Computed values

We ran revPBE+D3 on CaSiN₂ in Pbca and found that its atomic volume is 11.9 Å^3/atom. In experiments on it, the volume is 12.11 Å³/atom (150 K, diffraction).
When LaCu₂ in P6/mmm is calculated with B3LYP, the atomic volume is 22.1 Å^3/atom. As measured, it has a volume of 20.81 Å³/atom (diffraction).
We ran DFT (PBEsol) on Ce₆Si₄S₁₇ in P1̄ and found that its atomic volume is 22.6 Å^3/atom. In the lab, it shows a volume of 23.41 Å³/atom (diffraction).
We ran RPBE on CoGa₃ in P4₂/mnm and found that its atomic volume is 16.3 Å^3/atom. When CoGa3 (P42/mnm) is measured, the volume is 15.33 Å³/atom (diffraction).
We ran optB86b-vdW on PtTe in R3̄m and found that its atomic volume is 23.2 Å^3/atom. Experimentally, PtTe (R-3m) has a volume of 22.65 Å³/atom (diffraction).
When CuSCN in Pbca is calculated with OFR2, the atomic volume is 15.9 Å^3/atom. In the lab, CuSCN (Pbca) shows a volume of 16.53 Å³/atom (diffraction).
When Li₂WO₄-I is calculated with BLYP, the atomic volume is 14.4 Å^3/atom. When it is measured, the volume is 13.61 Å³/atom (diffraction).
We ran DFT (PBEsol) on double perovskite La₂MgTiO₆ and found that its atomic volume is 12.1 Å^3/atom. Experiment gives it a volume of 12.10 Å³/atom (diffraction).
We ran rVV10 on Tl₂BiP₂S₇ in C2/c and found that its atomic volume is 26.1 Å^3/atom. In the lab, it shows a volume of 25.30 Å³/atom (175 K, diffraction).
When O3-LiCoO₂ is calculated with r2SCAN0, the atomic volume is 7.8 Å^3/atom. Experimentally, LiCoO2 (R-3m) has a volume of 8.04 Å³/atom (298 K, diffraction).
We ran rev-vdW-DF2 on MnP-type CoP and found that its atomic volume is 11.4 Å^3/atom. In the lab, it shows a volume of 11.66 Å³/atom (diffraction).
We ran BEEF-vdW on LaNiO2 in P4/mmm and found that its atomic volume is 13.6 Å^3/atom.